When VF5 (space group Cc, no. 9) is calculated with DFT (LDA) (remark: without LO-TO splitting), the highest-frequency Γ mode without LO–TO splitting is 841 cm-1.
We ran r2SCAN+D3(BJ) on ordered Hf0.5Zr0.5SSe (space group Cm, no. 8) (+3% uniaxial strain along [010]) (remark: without LO-TO splitting) and found that its highest-frequency Γ mode without LO–TO splitting is 302 cm-1.
We ran PET-OMat-S+D3(BJ) (machine-learned potential) on Sb3InSe2S2Te2 (space group Cm, no. 8) (remark: without LO-TO splitting) and found that its highest-frequency Γ mode without LO–TO splitting is 242 cm-1.
When ordered Cd0.6Hg0.4S0.8Te0.2 (space group R3m, no. 160) is calculated with PET-OMat-S+D3(BJ) (machine-learned potential) (remark: without LO-TO splitting), the highest-frequency Γ mode without LO–TO splitting is 285 cm-1.
We ran PET-MAD-S 1.6+D3(BJ) (machine-learned potential) on Cs2SrCdCl6 (space group Fm-3m, no. 225) (remark: without LO-TO splitting) and found that its highest-frequency Γ mode without LO–TO splitting is 292 cm-1.
We ran DFT-PBEsol on BaNiO3 (space group P63mc, no. 186) (+2.4% uniaxial strain along [1-100]) (remark: without LO-TO splitting) and found that its highest-frequency Γ mode without LO–TO splitting is 638 cm-1.
We ran DFT-PBEsol on α-Ga2O3 (+1.5% uniaxial strain along [1-100]) (remark: without LO-TO splitting) and found that its highest-frequency Γ mode without LO–TO splitting is 668 cm-1. In experiments on Ga2O3 (corundum, R-3c), the highest zone-centre phonon is 686.7 cm⁻¹ (film, Raman scattering).
When cubic MgZrF6 is calculated with DFT-PBEsol (remark: without LO-TO splitting), the highest-frequency Γ mode without LO–TO splitting is 646 cm-1.
When ScInW2O8 (space group P-3m1, no. 164) (at 8 GPa) is calculated with DFT-r2SCAN (remark: without LO-TO splitting), the highest-frequency Γ mode without LO–TO splitting is 1063 cm-1.
When PdGe (space group P213, no. 198) is calculated with DFT-HSE06 (remark: without LO-TO splitting), the highest-frequency Γ mode without LO–TO splitting is 172 cm-1.
We ran HISS on ZnSiO3 (space group P-1, no. 2) (remark: without LO-TO splitting) and found that its highest-frequency Γ mode without LO–TO splitting is 1008 cm-1.
When Rb4BeAs2 (space group R-3m, no. 166) is calculated with DFT-r2SCAN (remark: without LO-TO splitting), the highest-frequency Γ mode without LO–TO splitting is 781 cm-1.